Computed values

Calculations on PbBrI (P3m1, no. 156) (ε<sub>biax</sub> = +0.8% in the (0001) plane) with GW (G₀W₀@PBE) yield a calculated bandgap energy of 3.4 eV.
With GGA-PBE, we obtain for WSi<sub>3</sub>O<sub>8</sub> (Cmmm, no. 65) an E<sub>form</sub> of -2.2 eV atom⁻¹.
Calculations on GeSnO<sub>4</sub> (Cmmm, no. 65) with GGA-PBE yield a cell volume per atom of 11 Å³ per atom.
Calculations on V<sub>3</sub>NO<sub>7</sub> (R3m, no. 160) with PBE+U yield a maximum local spin moment of 1.930 μ_B.
Calculations on TaTi<sub>3</sub>Si<sub>4</sub> (Pmmm, no. 47) (+1.6% strain applied along the [100] axis) with GGA-PBEsol yield a mean density of states in a window of roughly ±0.2 eV centred on E<sub>F</sub> of 0.594 states/eV per atom, a ΔE vs. the undeformed cell of 1.822 meV per atom and an applied uniaxial stress (σ > 0 for tension) of 2.391 GPa.
Calculations on ZrTiN<sub>2</sub> (P-3m1, no. 164) with optB86b-vdW yield a mean density of states in a window of roughly ±0.2 eV centred on E<sub>F</sub> of 0.433 states/eV per atom.
With PBE+D3(BJ), we obtain for Mo<sub>3</sub>WS<sub>8</sub> (Imm2, no. 44) (+0.5% strain applied along the [100] axis) a longest center-to-vertex distance in the W coordination polyhedron of 2.407 Å and an average lateral strain of -0.089 %.
With HSE06@PBE, we obtain for CdHgMg<sub>2</sub>Se<sub>4</sub> (Pmm2, no. 25) (+3% [010]/[100] shear strain) a calculated smallest direct gap of 1.712 eV.
With GGA-PBE, we obtain for Ba<sub>2</sub>Hf<sub>2</sub>O<sub>5</sub>S (I4/mmm, no. 139) a unit cell dimension a of 5.954 Å, a lattice constant c of 9.267 Å, a density of 7.518 g/cc, an average nearest-neighbour interatomic distance of 2.327 Å, a d<sub>min</sub>(O–first shell) of 2.113 Å and a longest center-to-vertex distance in the O coordination polyhedron of 2.132 Å.
Calculations on fluorite zirconium dioxide (under 2.5 GPa) with SevenNet-0 (machine-learned potential) yield a cell volume per atom of 11 Å³ per atom. In experiments on ZrO2 (Fm-3m) at ambient pressure, the volume is 10.99 Å³/atom (diffraction).
Calculations on brownmillerite Sr<sub>2</sub>Fe<sub>2</sub>O<sub>5</sub> (Ima2, no. 46) (AFM, alternating (100) planes) with GGA-PBEsol yield a cell volume per atom of 13 Å³ per atom. Experimentally, Sr2Fe2O5 (Ima2) has a volume of 13.57 Å³/atom (diffraction).
Calculations on barium aluminum tantalate (Fm-3m, no. 225) with RPBE yield a m<sub>e</sub>* of 0.90 mₑ.
Calculations on In<sub>2</sub>Sc<sub>3</sub>Al<sub>3</sub>N<sub>8</sub> (Pm, no. 6) with PET-OMat-S (machine-learned potential) (remark: without LO-TO splitting) yield a highest Γ-point phonon frequency of 714 cm⁻¹.
With GGA-PBEsol, we obtain for Mo<sub>4</sub>InS<sub>8</sub> (F-43m, no. 216) a cell volume per atom of 18 Å³ per atom.
Calculations on CoNi<sub>3</sub>Si<sub>8</sub> (C2/m, no. 12) (+2% strain applied along the [010] axis) with MS2 yield a cell volume per atom of 13 Å³ per atom.
With HSE03, we obtain for Al<sub>3</sub>NAs<sub>2</sub> (P3m1, no. 156) a calculated bandgap energy of 0.0 eV.
With PET-MAD-S 1.6+D3(BJ) (machine-learned potential), we obtain for K2TaNbO6 (Pm) (-4.5% biaxial strain in the (001) plane) a cell volume per atom of 13 Å³ per atom.
Calculations on TaRuCo<sub>2</sub> (P4/mmm, no. 123) (+3% [001]/[110] shear strain) with PET-OMat-S (machine-learned potential) yield a ΔE vs. the undeformed cell of 5.795 meV per atom and a τ<sub>shear</sub> of 4.732 GPa.
With optB88-vdW, we obtain for MnZnTe2 (P-3m1) (remark: not the ground state) a mean density of states in a window of roughly ±0.2 eV centred on E<sub>F</sub> of 0.365 states/eV per atom, an average electron speed at the Fermi level of 3.681 10⁵ m/s, a spin polarization near the Fermi level of 9.79 % and a maximum local spin moment of 4.417 μ_B.
Calculations on InGaNAs (Pm, no. 6) with GGA-PBE yield a mean density of states in a window of roughly ±0.2 eV centred on E<sub>F</sub> of 0.104 states/eV per atom.
With HSE, we obtain for chromium vanadate (Imma, no. 74) a net spin moment of 0.5 μB/atom.
Calculations on α-silicon nitride (P31c, no. 159) with GGA-PBE (remark: without LO-TO splitting) yield a highest Γ-point phonon frequency of 998 cm⁻¹. In experiments on Si3N4 (P31c), the highest zone-centre phonon is 1034 cm⁻¹ (powder, Raman spectroscopy at room temperature).
With GGA-PBE, we obtain for CsLaZr<sub>2</sub>O<sub>6</sub> (Amm2, no. 38) (remark: without LO-TO splitting) a highest Γ-point phonon frequency of 689 cm⁻¹.
Calculations on Hf<sub>2</sub>Pd (I4/mmm, no. 139) with GGA-PBE (remark: without LO-TO splitting) yield a highest Γ-point phonon frequency of 167 cm⁻¹.
Calculations on lithium metagermanate (Cmc2<sub>1</sub>, no. 36) (+1% biaxial strain parallel to (010), zero out-of-plane strain) with HSE06@PBE yield a calculated bandgap energy of 5.3 eV. In experiments on unstrained Li2GeO3 (Cmc21), the optical gap is 6.0 eV.
With PW91, we obtain for yttrium orthoaluminate (I4/mcm, no. 140) (remark: doubtful) a hole eff. mass (directional harmonic avg.) of 1.014 mₑ.
With DFT-LDA, we obtain for rubidium graphite (P6/mmm, no. 191) a unit cell dimension a of 4.933 Å, a density of 2.596 g/cc, an average nearest-neighbour interatomic distance of 1.610 Å, a d<sub>min</sub>(C–first shell) of 1.424 Å and a longest center-to-vertex distance in the C coordination polyhedron of 1.425 Å.
Calculations on SrCdSbF (P4/nmm) with DFT-LDA yield a hole eff. mass (directional harmonic avg.) of 0.290 mₑ.
Calculations on rubidium cadmium fluoride (Pm-3m, no. 221) (ε<sub>biax</sub> = -0.75% in the (110) plane) with WC yield a m<sub>e</sub>* of 0.42 mₑ.
With PBE+U, we obtain for Ba<sub>3</sub>MnSb<sub>2</sub>O<sub>9</sub> (C2/c, no. 15) a net spin moment of 0.3 μB/atom.
With PBE+U, we obtain for MgCrNiO<sub>4</sub> (Pmmn, no. 59) a net spin moment of 0.6 μB/atom.
With GGA-PBEsol, we obtain for SrPbNbTiO<sub>6</sub> (I-4, no. 82) (remark: doubtful: it includes the strain energy of another functional's geometry) an E<sub>form</sub> of -2.9 eV atom⁻¹.